[PBE] Pb2SSe in R-3m, -0.5% uniaxial strain along [1-100] (remark: without LO-TO splitting): highest-frequency Γ mode without LO–TO splitting = 182 cm-1
[PET-MAD-S 1.6 (machine-learned potential)] B11 TiAg in P4/nmm, +1.5% uniaxial strain along [100] (remark: without LO-TO splitting): highest-frequency Γ mode without LO–TO splitting = 308 cm-1
[PET-OMat-S (machine-learned potential)] Al2PSb in R3m, at 8 GPa (remark: without LO-TO splitting): highest-frequency Γ mode without LO–TO splitting = 456 cm-1
[PET-OMat-S (machine-learned potential)] RhCo in P-6m2, (0001) plane strained biaxially by +2% (remark: without LO-TO splitting): highest-frequency Γ mode without LO–TO splitting = 254 cm-1
[PBE] Zn2SeTe in R3m (remark: without LO-TO splitting): highest-frequency Γ mode without LO–TO splitting = 200 cm-1
[SevenNet-l3i5 (machine-learned potential)] Al5P4As in Imm2 (remark: without LO-TO splitting): highest-frequency Γ mode without LO–TO splitting = 407 cm-1
[PBE] willemite-II Si3N4, +2.25% shear, axes [001] and [110] (remark: without LO-TO splitting): highest-frequency Γ mode without LO–TO splitting = 912 cm-1; vs measured: unstrained Si3N4 (P63/m): highest zone-centre phonon 1047 cm⁻¹ (Raman)
[PBE] SnGeSe2 in R3m (remark: without LO-TO splitting): highest-frequency Γ mode without LO–TO splitting = 173 cm-1
[r2SCAN+D3(BJ)-ATM] KLiAu2S2 in Amm2, -0.8% biaxial strain in the (001) plane (remark: without LO-TO splitting): highest-frequency Γ mode without LO–TO splitting = 340 cm-1
[PET-OMat-S (machine-learned potential)] Ru3PtNiSi5 in P4mm (remark: without LO-TO splitting): highest-frequency Γ mode without LO–TO splitting = 454 cm-1
[GFN1-xTB (tight binding)] BN in P-6m2, at 1 GPa (remark: without LO-TO splitting): highest-frequency Γ mode without LO–TO splitting = 1260 cm-1; vs measured: BN (hexagonal, AA' stacking, P63/mmc) at ambient pressure: highest zone-centre phonon 1367 cm⁻¹ (infrared spectroscopy)
[PET-OMat-S (machine-learned potential)] CaHfAg2Sn4 in P4/mmm (remark: without LO-TO splitting): highest-frequency Γ mode without LO–TO splitting = 193 cm-1
[LDA] VFe2Al in Fm-3m, -4.5% uniaxial strain along [001] (remark: without LO-TO splitting): highest-frequency Γ mode without LO–TO splitting = 441 cm-1
[PET-OMat-S (machine-learned potential)] Hg2Mg3S2Se3 in R3m (remark: without LO-TO splitting): highest-frequency Γ mode without LO–TO splitting = 344 cm-1
[r²SCAN] GaP in R-3m, (11-20) plane strained biaxially by -0.5% (remark: without LO-TO splitting): highest-frequency Γ mode without LO–TO splitting = 471 cm-1; vs measured: unstrained GaP (zincblende, F-43m): highest zone-centre phonon 365 cm⁻¹ (quoted experimental phonon frequency)
[SevenNet-0 (machine-learned potential)] BaSrPb2O6 in Cmmm (remark: without LO-TO splitting): highest-frequency Γ mode without LO–TO splitting = 550 cm-1
[SevenNet-0 (machine-learned potential)] La2NiZnSb4 in P-4m2 (remark: without LO-TO splitting): highest-frequency Γ mode without LO–TO splitting = 159 cm-1
[vdW-DF-cx] ZrMoN2 in P-6m2, (0001) plane strained biaxially by +0.5% (remark: without LO-TO splitting): highest-frequency Γ mode without LO–TO splitting = 605 cm-1
[MACE-MPA-0 (machine-learned potential)] CaAl2C2 in P2/m (remark: without LO-TO splitting): highest-frequency Γ mode without LO–TO splitting = 849 cm-1
[LDA] Al2AsP in P-4m2, -1.5% uniaxial deformation along [001] (remark: without LO-TO splitting): highest-frequency Γ mode without LO–TO splitting = 424 cm-1
[rev-vdW-DF2] TaC in P6_3/mmc (remark: without LO-TO splitting): highest-frequency Γ mode without LO–TO splitting = 702 cm-1
[MACE-MPA-0 (machine-learned potential)] PbMnPAs in P3m1 (remark: without LO-TO splitting): highest-frequency Γ mode without LO–TO splitting = 304 cm-1
[PET-OMat-S+D3(BJ) (machine-learned potential)] orthorhombic SiSe2, +3% biaxial strain parallel to (100), zero out-of-plane strain (remark: without LO-TO splitting): highest-frequency Γ mode without LO–TO splitting = 478 cm-1; vs measured: unstrained SiSe2 (bulk chain structure of edge-sharing tetrahedra, Ibam): highest zone-centre phonon 515 cm⁻¹ (Raman)
[PET-OMat-S (machine-learned potential)] Sr3HfSn2S9 in Cmmm (remark: without LO-TO splitting): highest-frequency Γ mode without LO–TO splitting = 409 cm-1